| formula | space group | case | theory | remark | result | measured |
|---|---|---|---|---|---|---|
| GeAs₂STe₃ | - | freestanding sheet, using the GeSb₂STe₃ cell parameters | RPBE | doubtful | valence band maximum below the vacuum level 5.1 eV | - |
| FePtPdNi | Pmmm | -1.2% biaxial strain parallel to (010) | PBE | - | cell volume per atom 14 Å^3/atom | - |
| GaTe | - | sheet | r²SCAN+D3(BJ) | - | computed energy band gap 1.9 eV | - |
| PbCdTe2 | C2/m | -0.5% biaxial strain in the (001) plane | MACE-MPA-0 (machine-learned potential) | - | cell volume per atom 32 Å^3/atom | - |
| La2MoN2O2 | P-6m2 | at 20 GPa | PBEsol | doubtful | DOS near EF (about ±0.2 eV) 0.356 states/eV per atom; near-EF spin polarization -11.91 %; maximum spin magnetic moment on a single atom 0.775 μ_B | - |
| Mn | Fm3̄m | - | r²SCAN+rVV10 | doubtful | C44 192.4 GPa; VRH Poisson's ratio 0.308; polycrystalline longitudinal sound velocity 7.532 km/s; transverse sound velocity vt of the polycrystalline aggregate 3.970 km/s; ΘD (elastic) 606.3 K | Mn (A12, I-43m): Poisson's ratio = 0.236, transverse speed of sound = 3280 m/s; Mn (I-43m): longitudinal speed of sound = 5.56 km/s (298 K); Mn (α, I-43m): Debye temperature = 418 K (0 K, calorimetric) |
| Ta₃CrVC₅ | R3m | - | PBE | doubtful | net spin moment 0.2 μ_B/atom | - |
| tetragonal PbTiO₃ | - | - | r2SCAN | - | cell volume per atom 13 Å^3/atom | volume = 12.62 Å³/atom (298 K, diffraction) |